orthorhombic AlBN2 (Pmma, No. 51), 1.5 GPa by rev-vdW-DF2 → lowest zone-centre optic mode frequency (negative when imaginary) -81.12 cm-1
cubic titanium nickel silicide Ti3NiSi8 (Pm-3m, No. 221) by vdW-DF-C09 → lowest zone-centre optic mode frequency (negative when imaginary) -79.00 cm-1
hexagonal diamond Si by PBE → lowest zone-centre optic mode frequency (negative when imaginary) 107.8 cm-1
trigonal ordered Sc0.5Al0.5N (P3m1, No. 156), keeping the GaAlN2 lattice by PBEsol → lowest zone-centre optic mode frequency (negative when imaginary) 78.19 cm-1
monoclinic GeSiN2O (Cc, No. 9), uniaxial strain ∥ [010]: +2% by PBEsol → lowest zone-centre optic mode frequency (negative when imaginary) 161.4 cm-1, average high-frequency dielectric constant 3.703, directionally averaged long-wavelength refractive index 1.924
NbWHf2O8 (Pm) by MACE-MPA-0 (machine-learned potential) → lowest zone-centre optic mode frequency (negative when imaginary) -143.7 cm-1
In4Sb3P (P-43m), +1.5% uniaxial strain along [110] by PBEsol → lowest zone-centre optic mode frequency (negative when imaginary) 40.64 cm-1
trigonal iridium nickel silicide Ir2NiSi6 (P-3m1, No. 164) by PET-OMat-S (machine-learned potential) → lowest zone-centre optic mode frequency (negative when imaginary) 67.52 cm-1
monoclinic yttrium scandium indium nitride YSc4InN6 (C2/m, No. 12) by PET-OMAD-S (machine-learned potential) → lowest zone-centre optic mode frequency (negative when imaginary) 134.0 cm-1
CuAu-ordered In0.5Ga0.5Sb, +1% equibiaxial strain in (001) by PBEsol → lowest zone-centre optic mode frequency (negative when imaginary) 42.59 cm-1
hcp Ni (P63/mmc) by PBEsol → lowest zone-centre optic mode frequency (negative when imaginary) 140.8 cm-1
γ-TiAl (P4/mmm) by PET-MAD-S 1.6 (machine-learned potential) → lowest zone-centre optic mode frequency (negative when imaginary) 293.9 cm-1
CsGeClI2 (Pmmm) by PBE → lowest zone-centre optic mode frequency (negative when imaginary) -180.2 cm-1
tetragonal calcium zinc nitride Ca2ZnN2 (I4/mmm, No. 139), +0.8% equibiaxial strain in (001) by PBEsol → lowest zone-centre optic mode frequency (negative when imaginary) 158.6 cm-1
monoclinic NaBO2 (P2_1/c, No. 14) by SevenNet-0 (machine-learned potential) → lowest zone-centre optic mode frequency (negative when imaginary) 36.66 cm-1
cubic Fe-Mn compound FeMn3 (Pm-3m, No. 221) by PET-OMat-S (machine-learned potential) → lowest zone-centre optic mode frequency (negative when imaginary) 178.2 cm-1
cubic Ta-Al-Co compound TaAlCo4 (F-43m, No. 216) by MACE-MPA-0 (machine-learned potential) → lowest zone-centre optic mode frequency (negative when imaginary) 32.81 cm-1
Cd3S2Se (I-4m2) by PBE+D4+U → lowest zone-centre optic mode frequency (negative when imaginary) 38.39 cm-1
trigonal cobalt zinc oxide CoZnO2 (P3m1, No. 156) by PET-OMat-S (machine-learned potential) → lowest zone-centre optic mode frequency (negative when imaginary) 44.96 cm-1
cubic AlP, uniaxial strain ∥ [110]: -3% by PBEsol → lowest zone-centre optic mode frequency (negative when imaginary) 439.3 cm-1, average high-frequency dielectric constant 8.314, directionally averaged long-wavelength refractive index 2.883 [lab value: unstrained AlP (F-43m): electronic permittivity 7.5 (300 K); unstrained AlP (zincblende, F-43m): refractive index 3 (300 K)]
Na2Cd3Te4 (P-43m) by AM05 → lowest zone-centre optic mode frequency (negative when imaginary) 36.73 cm-1
monoclinic Ru-Pt-Ni compound Ru3PtNi8 (C2/m, No. 12) by MACE-MPA-0 (machine-learned potential) → lowest zone-centre optic mode frequency (negative when imaginary) 82.21 cm-1
tetragonal calcium ruthenium oxide CaRuO3 (I4/mcm, No. 140) by PBE (remark: doubtful) → lowest zone-centre optic mode frequency (negative when imaginary) -83.58 cm-1
orthorhombic lead hafnium titanium oxide Pb2HfTiO6 (Pmm2, No. 25) by MACE-MPA-0 (machine-learned potential) → lowest zone-centre optic mode frequency (negative when imaginary) -48.26 cm-1
Cd2SeTe (P3m1), -1.5% biaxial strain in the (0001) plane by PBE → lowest zone-centre optic mode frequency (negative when imaginary) 32.37 cm-1
hexagonal Rh-Al compound RhAl (P-6m2, No. 187) by r2SCAN → lowest zone-centre optic mode frequency (negative when imaginary) 225.7 cm-1
tungstenite (WS2) (P6_3/mmc, No. 194) by LDA → lowest zone-centre optic mode frequency (negative when imaginary) 31.71 cm-1
tetragonal Ga2Al2PAs3 (P-4m2, No. 115), +0.5% equibiaxial strain in (001) by PBEsol → lowest zone-centre optic mode frequency (negative when imaginary) 69.94 cm-1
Sr2GaSbO6 (P4/mmm) by PBE → lowest zone-centre optic mode frequency (negative when imaginary) 82.27 cm-1
wurtzite LiF by PBEsol → lowest zone-centre optic mode frequency (negative when imaginary) 145.3 cm-1, average high-frequency dielectric constant 1.905, directionally averaged long-wavelength refractive index 1.380, refractive index difference ne − no 0.005 [lab value: LiF (Fm-3m): electronic permittivity 1.9 (from n squared), refractive index 1.3915 (at 589 nm)]
rhombohedral In4BSb5 (R3m, No. 160) by PET-OMat-S (machine-learned potential) → lowest zone-centre optic mode frequency (negative when imaginary) 24.45 cm-1
monoclinic LaScSi2O7 (C2, No. 5) by MACE-MPA-0 (machine-learned potential) → lowest zone-centre optic mode frequency (negative when imaginary) 79.08 cm-1